DFT results

low-temperature GeS$_2$ (space group Fdd2)
functional: DFT (r2SCAN)
high-frequency relative permittivity: 4.84

PdS (space group P4$_2$/mmc)
functional: hybrid DFT (HSE06)
calculated minimum vertical gap between the valence and conduction bands: 1.06 eV
experiment: PdS (P42/m): band gap 1.6 eV

ordered Mg$_{0.4}$Zn$_{0.6}$Se (space group I$\bar{4}$m2)
functional: DFT (r2SCAN)
ε$_{static}$ (polaron model input): 8.3

Na2Si2O5 (space group Ccc2)
functional: a fit to the RPA's screening (on r2SCAN's bands)
screening wave vector: 1.34 Å⁻¹

Rb2Li4Zn2Te7 (space group C2/m)
functional: r2SCAN+rVV10
V/N: 30.0 Å³ per atom

simple cubic Bi
functional: DFT (r2SCAN)
V/N: 34.4 Å³ per atom
experiment: Bi (R-3m): volume 35.07 Å³/atom (78 K, diffraction)

BaCuFSe (space group P4/nmm)
functional: r2SCAN+rVV10
ρ$_{calc}$: 6.19 g/cm³
energy relative to competing phases: -31 meV per atom
cohesion energy: 4.76 eV atom⁻¹

Rb3GeS3 (space group C2/m)
functional: r2SCAN+rVV10
V/N: 30.6 Å³ per atom

NaNdO2 (space group I41/amd)
functional: hybrid DFT (HSE06)
remark: 4f levels left out
calculated minimum vertical gap between the valence and conduction bands: 5.05 eV

Na4Al3Ti3O12Cl (space group P-43n)
functional: DFT (r2SCAN)
formation enthalpy: -2.94 eV atom⁻¹

LiAg3Br4 (space group Pm-3m)
functional: r2SCAN+rVV10
largest principal effective mass of holes: 0.73 m_e
energy separation between the highest and second-highest valence bands at the VBM k-point: 0.00 eV
smallest splitting between the lowest and next conduction bands near the conduction band minimum: 0.67 eV
minimum VB1–VB2 splitting over states near the VBM: 0.00 eV
heaviest directional mass among electrons and holes: 0.73 m_e
heavier of the conduction- and valence-band DOS masses: 2.46 m_e

Ba$_2$NiO$_6$Zr (space group Fm$\bar{3}$m)
functional: hybrid DFT (HSE06)
calculated minimum vertical gap between the valence and conduction bands: 1.98 eV

K$_4$MgO$_4$Zn (space group I222)
functional: hybrid DFT (HSE06)
V/N: 16.9 Å³ per atom

matlockite-type BaBrF (space group P4/nmm)
functional: DFT (r2SCAN)
ρ$_{calc}$: 5.13 g/cm³
energy relative to competing phases: -66 meV per atom
cohesion energy: 4.86 eV atom⁻¹
experiment: density 4.96 g/cm³ (tetragonal)

RbIrO3 (space group Cmcm), wavelength: 633, thickness: 10
functional: r2SCAN, from the optical spectrum
free-carrier plasma energy: 2.58 eV

HfCo2Si2 (space group I4/mmm), kelvin: 600
functional: PBEsol+DMFT at 600 K
percentage of magnetic-ion-derived states at the poorer edge of the DMFT gap E$_g$, reported as 0 if E$_g$ is zero or set by a wide band: 0.0 %

Hg$_2$O$_4$W (space group C2/c)
functional: the Wannier-Mott model (on r2SCAN's masses and permittivity)
Wannier-Mott exciton radius: 10.8 angstrom
Wannier-Mott exciton binding energy: 0.115 eV

Br$_6$Cs$_2$LiPr (space group Fm$\bar{3}$m)
functional: r2SCAN+rVV10
V/N: 34.7 Å³ per atom

NaO$_5$PTi (space group Cc)
functional: DFT (PBEsol)
ρ$_{calc}$: 3.34 g/cm³

AuBiMg (space group F$\bar{4}$3m)
functional: DFT (r2SCAN)
formation enthalpy: -0.35 eV atom⁻¹

BeSi$_3$Zr$_2$ (space group P$\bar{6}$m2)
functional: DFT (r2SCAN)
ρ$_{calc}$: 4.92 g/cm³
DOS at E$_F$: 0.436 per eV per atom

NaPd$_2$ (space group Fd$\bar{3}$m)
functional: DFT (PBEsol)
ρ(300 K) for 8 nm × 8 nm wire: 25.8 uOhm cm

double perovskite Br$_6$Cs$_2$LuNa
functional: DFT (r2SCAN)
high-frequency relative permittivity: 2.94
lowest optical phonon frequency ω$_{opt}$(Γ): 5 1/cm
ω$_{max}$(Γ) with LO–TO splitting: 202 1/cm

F$_4$Li$_2$Mg (space group Pbam)
functional: DFT (r2SCAN)
ε(0): 7.2

B$_2$Be$_2$Nb (space group I4/mmm)
functional: PBEsol, fully quasi-harmonic
fully quasi-harmonic average linear thermal expansivity at 300 K using the PBEsol functional: 7.2 ppm/K

Cd2SnAs2 (space group P-3m1)
functional: DFT (r2SCAN)
formation enthalpy: -0.08 eV atom⁻¹

Ga$_2$S$_4$Zr (space group P3m1)
functional: r2SCAN+rVV10
formation enthalpy: -1.21 eV atom⁻¹

MgN$_3$OTi$_3$ (space group P4/mmm)
functional: phonons alone in PBEsol, at 300 K
electron mean free path λ (300 K): 4.0 nm

NSi (space group Pbca)
functional: DFT (r2SCAN)
V/N: 11.8 Å³ per atom

AgZnScSe3 (space group R3m)
functional: DFT (r2SCAN)
calculated bandgap energy: 0.92 eV

Bi$_6$I$_3$Ni$_2$ (space group Imm2)
functional: r2SCAN+rVV10, from the Fermi surface
direction-averaged plasma frequency: 2.38 eV

CPTi$_2$ (space group P6$_3$/mmc)
functional: DFT (PBEsol)
constant-volume pressure rise per kelvin at 300 K from DFT-PBEsol: 3.91 MPa/K